First-principles data

- bcc tantalum: r2SCAN mean atomic volume 18.1 Å3/atom; vs lab value: volume = 18.06 Å³/atom (diffraction)
- Ti6SnPb (space group F4132), 2 + 2 superlattice: r2SCAN mean atomic volume 18.1 Å3/atom
- Co<sub>2</sub>GeSiZr (space group #67), 2:2 superlattice: r2SCAN mean Ge–neighbor distance (5 nearest neighbors) 2.301 Å
- C<sub>2</sub>Gd<sub>2</sub>Ir<sub>3</sub>Rh<sub>3</sub> (space group #166), 2:2 superlattice: r2SCAN magnetization M 1.40 Bohr magnetons per atom
- Br<sub>4</sub>Cl<sub>4</sub>TiZr (space group #2), 2:2 superlattice: r²SCAN+D3(BJ) (remark: doubtful) CBM effective mass 9.16 m0
- In<sub>2</sub>NiPdPt<sub>2</sub>Y<sub>2</sub> (space group #156), 2:2 superlattice: HSE06 (remark: doubtful: it includes the strain energy of another functional's geometry) E<sub>form</sub> -0.95 eV per atom
- CoLa<sub>2</sub>RhSr<sub>2</sub> (space group #12), 2:2 superlattice: HSE06 calculated band gap E<sub>g</sub> 0.00 eV
- MgS<sub>2</sub>Zn (space group #156), 1:1 superlattice: PBEsol calculated band gap E<sub>g</sub> 2.39 eV
- In<sub>2</sub>NbO<sub>8</sub>V (space group #12), 2:2 superlattice: LAK CBM effective mass 3.09 m0
- CrCu<sub>2</sub>SbTe<sub>4</sub> (space group #166), 2:2 superlattice: r2SCAN maximum site-projected spin moment 3.400 Bohr magnetons
- AuCuTi (space group #191), 1:1 superlattice: WC near-Fermi-level density of states (DOS, window half-width ≈ 0.4 eV) 0.741 states/eV per atom
- N<sub>2</sub>NbTa (space group #25), 1:1 superlattice: r2SCAN mean atomic volume 11.4 Å3/atom
- MnCo2Al (space group Fm-3m): PBEsol magnetization M 1.00 Bohr magnetons per atom; vs lab value: saturation moment per atom = 1.01 μB (L2_1 Heusler)
- Al<sub>2</sub>BrClSSe (space group #6), 1:1 superlattice: rev-vdW-DF2 lowest photon energy hν with α ≥ 10 μm⁻¹ 4.206 eV, optical reflectivity at a wavelength of 589 nm 15.33 %, real refractive index (589 nm) 2.287, extinction coefficient at 589 nm 0.000, real refractive index (193 nm) 2.026, extinction coefficient at 193 nm 1.381
- C15 TaV2 (space group Fd-3m): r2SCAN mean atomic volume 14.9 Å3/atom; vs lab value: volume = 15.29 Å³/atom (diffraction)
- CdInSi<sub>2</sub>Sr<sub>4</sub> (space group #25), 2:2 superlattice: PBEsol near-Fermi-level density of states (DOS, window half-width ≈ 0.4 eV) 0.608 states/eV per atom
- CuFeNiPt (space group #119): WC near-Fermi-level density of states (DOS, window half-width ≈ 0.4 eV) 0.600 states/eV per atom, spin polarisation near the Fermi level -38.14 %, maximum site-projected spin moment 3.042 Bohr magnetons
- Y2Cr2In (space group Cmmm): HSE06 E<sub>form</sub> 0.55 eV per atom
- GaN<sub>2</sub>Sc (space group #26): HSE06 median ħω of optical transitions 7.252 eV
- Co<sub>4</sub>IrPtTi<sub>2</sub> (space group #123), 1:1 superlattice: LDA mean atomic volume 11.9 Å3/atom
- CoNi<sub>3</sub>S<sub>2</sub>Se<sub>2</sub> (space group #111), 2:2 superlattice: rVV10 near-Fermi-level density of states (DOS, window half-width ≈ 0.4 eV) 0.896 states/eV per atom, spin polarisation near the Fermi level 10.63 %, maximum site-projected spin moment 1.132 Bohr magnetons, magnetocrystalline anisotropy energy (MAE, easy axis positive) -0.016 meV/atom, K<sub>MCA</sub> (> 0 for an easy axis) -0.142 MJ/m³, orbital moment of the most magnetic element 0.031 Bohr magnetons
- SeTe<sub>3</sub>Zn<sub>4</sub> (space group #160): PBEsol elastic stiffness constant C<sub>33</sub> 99.04 GPa, elastic stiffness constant C<sub>44</sub> 21.74 GPa, highest phonon frequency at q = 0 for the cell used in the calculation 219.8 cm⁻¹, median ħω of optical transitions 4.444 eV, ν<sub>H</sub> 0.298, v<sub>L</sub> (polycrystal) 3.905 km/s
- At<sub>2</sub>Pb, freestanding sheet, 180°-twisted bilayer with At directly above non-interfacial At: rev-vdW-DF2 binding energy per unit area between the two layers 0.200 J m⁻²
- WCr5 (space group Cmmm): SevenNet-0 (machine-learned potential) bulk modulus B<sub>0</sub> 222 GPa
- B<sub>4</sub>HfZr (space group #191), 2:2 superlattice: MS2 calculated band gap E<sub>g</sub> 0.00 eV
- CuPSr (space group #187): PET-OMat-S (machine-learned potential) polycrystalline shear modulus in the Voigt-Reuss-Hill approximation 48.15 GPa, Young's modulus E in the Hill approximation 115.0 GPa, elastic stiffness constant C<sub>11</sub> 155.6 GPa, elastic stiffness constant C<sub>12</sub> 32.90 GPa, elastic stiffness constant C<sub>13</sub> 19.76 GPa, elastic stiffness constant C<sub>33</sub> 116.6 GPa
- NiZr<sub>4</sub> (space group #87): BEEF-vdW near-Fermi-level density of states (DOS, window half-width ≈ 0.4 eV) 1.325 states/eV per atom
- Li<sub>2</sub>O<sub>2</sub>Sr (space group #141): PBEsol mean atomic volume 13.4 Å3/atom
- Co<sub>4</sub>CuNb (space group #216): PBEsol+DMFT calculated band gap E<sub>g</sub> 0.00 eV
- Cd<sub>2</sub>HgMgSe<sub>4</sub> (space group #82), 1:1 superlattice: PBEsol hole eff. mass (directional harmonic avg.) 0.173 m0
- Ca<sub>2</sub>PtRhSi<sub>2</sub> (space group #11), 2:2 superlattice: PET-OMat-S (machine-learned potential) E<sub>form</sub> -0.81 eV per atom
- AuGa<sub>2</sub>Re (space group #51): r2SCAN (remark: doubtful: it relaxed to a cell whose proportions differ from the given one's by over 8%) mean atomic volume 16.0 Å3/atom